Computed values

According to GGA-PBEsol, trigonal NiTi (space group P31m) (uniaxial strain ∥ [0001]: +1%) has a total magnetic moment per atom of 0.00 μ_B/atom.
According to revTPSS, cubic La2CdS4 (space group Fd-3m) has an electron effective mass m* of 0.25 m_0.
At the HSE06+D3(BJ) level, C4Cl4S3 (space group P-1) shows an electron effective mass m* of 1.47 m_0.
At the B1WC level, orthorhombic tribromofluoromethane (space group Pnma) (external pressure of 6 GPa) shows a calculated E_gap of 4.60 eV.
At the GGA-PBEsol level, V3WS6 (space group R3) (on the lattice of Nb3WS6) shows a mean nearest-neighbor separation of 2.420 Å and a mean distance between the vanadium site and the 6 closest atoms of 2.435 Å.
Measurements on C7H9NO6S (P-1) find a = 5.206, b = 7.577, c = 11.837 Å (single crystal, 293 K, single-crystal X-ray diffraction, on the paper's own axes). At the r2SCAN+D3(BJ) level, triclinic C7H9NO6S (space group P-1) (external pressure of 1 GPa) shows a lattice parameter along the a axis of 4.977 Å, a length of lattice vector b of 7.312 Å, a lattice parameter c of 11.74 Å, a crystallographic density Dx of 1.840 g/cm3, a mean nearest-neighbor separation of 1.161 Å and a minimum distance from S to its nearest neighbors of 1.447 Å.
At the HSE level, tetragonal Sc2PtCu2 (space group I4/mmm) shows a volume per atom of 16.3 Å^3/atom.
According to LAK, rutile NiF2 (space group P42/mnm) has a total magnetic moment per atom of 0.00 μ_B/atom.
According to SevenNet-0+D3(BJ) (machine-learned potential), ZrS2I2 (space group P-1) has a formation energy of -1.19 eV per atom.
At the HSE level, ZnGeSe (space group P3m1) (remark: doubtful: it includes the strain energy of another functional's geometry) shows a formation energy of 0.00 eV per atom.
At the LDA level, Co2Ag2CuRu (space group C2/m) (remark: doubtful: it includes the strain energy of another functional's geometry) shows a formation energy of 0.46 eV per atom.
At the r²SCAN level, hexagonal Sc3SnN2 (space group P6_3/mmc) shows a formation energy of -1.70 eV per atom.